First-principles data

Formula	Space group	Case	lab value	Method	Remark	Result
orthorhombic ordered Mg<sub>0.5</sub>Zn<sub>0.5</sub>F<sub>2</sub>	Cmmm	-	-	LDA	-	cell volume per atom 10.8 A^3/atom
rhombohedral ordered W<sub>0.5</sub>Mo<sub>0.5</sub>S<sub>1.5</sub>Se<sub>0.5</sub>	R3m	+1.5% biaxial strain parallel to (0001)	-	rev-vdW-DF2	-	effective mass of electrons 0.62 m₀
cubic K<sub>8</sub>O<sub>3</sub>Se	Pm-3m	-	-	PBE+D3(BJ)	-	cell volume per atom 25.2 A^3/atom
rhombohedral ordered Ga<sub>0.6</sub>Al<sub>0.4</sub>As<sub>0.8</sub>Sb<sub>0.2</sub>	R3m	-	-	PBE	doubtful	G<sub>Hill</sub> 29.08 GPa; VRH-averaged elastic modulus E 74.94 GPa; C11 99.72 GPa; C12 49.27 GPa; C13 27.71 GPa; C33 122.8 GPa
K2TiCl6	Fm-3m	-	-	SCAN	-	theoretical min. direct gap 2.355 eV
AlCuI<sub>4</sub>	-	2D sheet	-	PBE	-	E<sub>vac</sub> − E<sub>CBM</sub> 4.21 eV
rhombohedral FeLa<sub>2</sub>MnO<sub>6</sub>	R-3	-	-	PET-OMat-S (machine-learned potential)	-	min. optical phonon freq. at Γ (imag. as negative) -371.7 cm⁻¹
monoclinic AgCo<sub>2</sub>Cu	P2/m	+0.75% biaxial strain parallel to (001)	-	PBEsol	-	lattice parameter along the a axis 4.420 angstrom; b 2.610 angstrom; c 4.538 angstrom; theoretical density 9.660 g/cm^3; nearest-neighbor distance averaged over all atoms 2.567 angstrom; minimum distance from Cu to its nearest neighbors 2.567 angstrom
trigonal ordered Cd<sub>0.75</sub>Hg<sub>0.25</sub>S	P3m1	ε_[11-20] = -1%, uniaxial	-	r2SCAN	-	theoretical bandgap energy 0.91 eV
rhombohedral ordered ZnSe<sub>0.5</sub>Te<sub>0.5</sub>	R3m	-	ZnSe0.5Te0.5 (alloy, F-43m): band gap 2.3 eV	PBE0	-	theoretical min. direct gap 1.942 eV
orthorhombic O<sub>9</sub>Pb<sub>3</sub>Ti<sub>2</sub>Zr	Pmm2	-1% biaxial strain parallel to (001)	-	GLLB-SC	doubtful	hole effective mass m<sub>h</sub>* harmonically averaged over directions 0.607 m₀
SnGe	P63mc	-	-	PBE	-	enthalpy of formation 0.04 eV/atom
CuO<sub>2</sub>Sn	-	2D sheet, -0.8% in-plane uniaxial strain perpendicular to the shortest lattice vector	-	PBEsol	-	strain energy E<sub>s</sub> 0.548 meV atom⁻¹; uniaxial stress (tension positive) -0.507 N/m
CuPt-ordered In<sub>0.5</sub>Ga<sub>0.5</sub>Sb	-	+1.2% biaxial strain parallel to (0001)	-	PBE	without LO-TO splitting	highest phonon wavenumber at q = 0 (without LO–TO splitting) 190 cm⁻¹
hcp Nb	-	-	Nb (Im-3m): volume 18.07 Å³/atom (diffraction)	r2SCAN	-	cell volume per atom 18.6 A^3/atom
monoclinic N<sub>4</sub>O<sub>4</sub>Ta<sub>3</sub>V	Cm	ε_[010] = +1.5%, uniaxial	-	PBEsol	-	strain energy E<sub>s</sub> 2.252 meV atom⁻¹; uniaxial normal stress (compression negative) 4.009 GPa
monoclinic Ge<sub>2</sub>PdPt<sub>3</sub>Si<sub>2</sub>	Pm	-	-	revPBE	-	DOS near E<sub>F</sub> (about ±0.2 eV) 0.263 states/eV per atom
alpha-quartz SiO2	P3121	at 20 GPa	SiO2 (quartz, P3121) at ambient pressure: band gap 9.0 eV (approximate)	GW (G0W0@PBE)	-	theoretical bandgap energy 9.54 eV
Sn2HgSeTe2	P3m1	-	-	PBE	-	enthalpy of formation -0.25 eV/atom
CSi2O6	C222	-	-	MACE-MPA-0 (machine-learned potential)	without LO-TO splitting	highest phonon wavenumber at q = 0 (without LO–TO splitting) 1206 cm⁻¹
HfAl	P-6m2	-	HfAl (Bf type, Cmcm): density 9.07 g/cm³ (powder, X-ray density from cell)	PBE	-	theoretical density 8.679 g/cm^3; nearest-neighbor distance averaged over all atoms 2.997 angstrom; lattice parameter along the a axis 3.063 angstrom; c 4.839 angstrom; average of the 12 shortest interatomic distances from the Hf site 3.030 angstrom
monoclinic ordered Sn<sub>0.5</sub>Si<sub>1.5</sub>GeC	Cm	-1% biaxial strain parallel to (001)	-	r2SCAN	-	DOS near E<sub>F</sub> (about ±0.2 eV) 0.050 states/eV per atom; strain energy E<sub>s</sub> 2.479 meV atom⁻¹; average in-plane stress (tensile positive) -2.204 GPa
Y4MgZnSe8	F-43m	-	-	MACE-MPA-0+D3(BJ) (machine-learned potential)	-	cell volume per atom 27.1 A^3/atom
monoclinic ordered ZnGeAs<sub>0.5</sub>P<sub>1.5</sub>	C2	at a pressure of 3 GPa	-	PBEsol	-	theoretical min. direct gap 1.131 eV
orthorhombic ordered PbHf<sub>0.5</sub>Ti<sub>0.5</sub>O<sub>3</sub>	Pmm2	-0.8% biaxial strain parallel to (001)	-	PBE	-	longest Pb bond length in the first coordination shell 2.905 angstrom; out-of-plane strain normal to (001) 1.685 %
MgSiN2	R3m	on the lattice of MgGeN2	unstrained MgSiN2 (Pna21): band gap 5.6 eV (X-ray emission and absorption)	LAK	-	theoretical bandgap energy 1.69 eV
rhombohedral ordered InP<sub>0.8</sub>As<sub>0.2</sub>	R3m	-	-	AM05	-	cell volume per atom 26.5 A^3/atom
trigonal Eu<sub>3</sub>O<sub>2</sub>S	P-3m1	-	-	MACE-MPA-0 (machine-learned potential)	-	C44 54.12 GPa; ν<sub>H</sub> 0.235; v<sub>L</sub> (polycrystal) 4.317 km/s; aggregate shear-wave velocity V<sub>S</sub> 2.539 km/s; elastic Debye temperature θ<sub>D</sub> 313.7 K
cubic InTe	Fm-3m	at a pressure of 1 GPa	InTe (Fm-3m) at ambient pressure: a = 6.154 Å; InTe (I4/mcm) at ambient pressure: density 6.29 g/cm³ (298 K)	PBE	-	lattice parameter along the a axis 6.226 angstrom; theoretical density 6.672 g/cm^3; nearest-neighbor distance averaged over all atoms 3.113 angstrom
AlN	Fm-3m	+2% uniaxial strain along [111]	unstrained AlN (P63mc): volume 10.43 Å³/atom (diffraction)	revTPSS	-	cell volume per atom 8.5 A^3/atom
berthierite (FeS<sub>4</sub>Sb<sub>2</sub>)	Pnma	ε_[100] = -2.4%, uniaxial	unstrained FeS4Sb2 (Pnma): volume 21.77 Å³/atom (diffraction)	r2SCAN	doubtful	cell volume per atom 20.2 A^3/atom
tetragonal ordered Sr<sub>0.5</sub>Ca<sub>0.5</sub>RuO<sub>3</sub>	I-42m	ε<sub>biax</sub> = +3% in the (100) plane, all other strains zero	-	PBE	-	DOS near E<sub>F</sub> (about ±0.2 eV) 0.404 states/eV per atom; spin polarisation of the electronic states near the Fermi level -61.21 %; highest spin magnetic moment among all atomic sites 1.422 μB; strain energy E<sub>s</sub> 23.45 meV atom⁻¹; average in-plane stress (tensile positive) 10.11 GPa